Calculated properties

We ran r2SCAN on tetragonal Sn2Ag2Ba (space group #139) and found that its average volume per atom is 27 Å^3/atom. Experiment gives it a volume of 26.26 Å³/atom (diffraction).
We ran r2SCAN+rVV10 on monoclinic In2AgTe3I (space group #8) and found that its ΔEf is -0.4 eV atom⁻¹.
When chalcopyrite AGS (space group #122) is calculated with r2SCAN, the calculated bandgap energy is 1.6 eV. Experimentally, AgGaS2 (I-42d) has a band gap of 2.56 eV.
When rhombohedral InScS2 (space group #166) is calculated with r2SCAN+rVV10, the ΔEf is -1.5 eV atom⁻¹.
We ran DD-r2SCANH with spin-orbit coupling on NaBiSe2 (space group R-3m) and found that its excess of the smallest direct bandgap over the fundamental bandgap at the DD-r2SCANH level is 0.08 eV.
We ran r2SCAN on full-Heusler MnCo2Si and found that its bulk modulus B is 238 GPa.
When rhombohedral Sr2PBr (space group #166) is calculated with HSE06, the calculated Eg^dir is 2.36 eV.
We ran r2SCAN+rVV10 on rhombohedral Ba2PI (space group #166) and found that its ΔEf is -1.7 eV atom⁻¹.
When monoclinic In2AgS3I (space group #8) (start: r²SCAN) is calculated with G0W0 from r2SCAN, the minimum direct gap from r²SCAN-based G₀W₀ is 1.94 eV and the minimum direct gap minus fundamental gap from G0W0 on top of r2SCAN is 0.00 eV.
We ran r2SCAN+rVV10 on K2PtCl6-type rubidium hexachlorozirconate and found that its crystallographic density Dx is 3.10 g cm⁻³, its E_hull (compound itself excluded from the hull) is -133 meV per atom and its cohesive energy per atom is 4.07 eV atom⁻¹. In the lab, it shows a density of 2.94 g/cm³ (298 K).
When chalcopyrite silver gallium diselenide is calculated with HSE06, the calculated bandgap energy is 1.4 eV. When it is measured, the band gap is 1.8 eV (chalcopyrite, 298 K).
When rhombohedral Sr2SbI (space group #166) is calculated with r2SCAN+rVV10, the bulk modulus B is 26 GPa.
When rhombohedral BiBa2Cl (space group #166) is calculated with r2SCAN+rVV10, the ΔEf is -1.8 eV atom⁻¹.
We ran r2SCAN+rVV10 on cubic rubidium hexabromotitanate(IV) (space group #225) and found that its net magnetic moment μ is 0.0 μ_B/atom.
When rhombohedral Ba2SbBr (space group #166) is calculated with r2SCAN+rVV10, the ΔEf is -1.8 eV atom⁻¹.
We ran r2SCAN on defect stannite zinc selenogallate and found that its crystallographic density Dx is 5.14 g cm⁻³, its E_hull (compound itself excluded from the hull) is 8 meV per atom and its cohesive energy per atom is 3.23 eV atom⁻¹. When ZnGa2Se4 (defect chalcopyrite (uncertain)) is measured, the density is 5.21 g/cm³.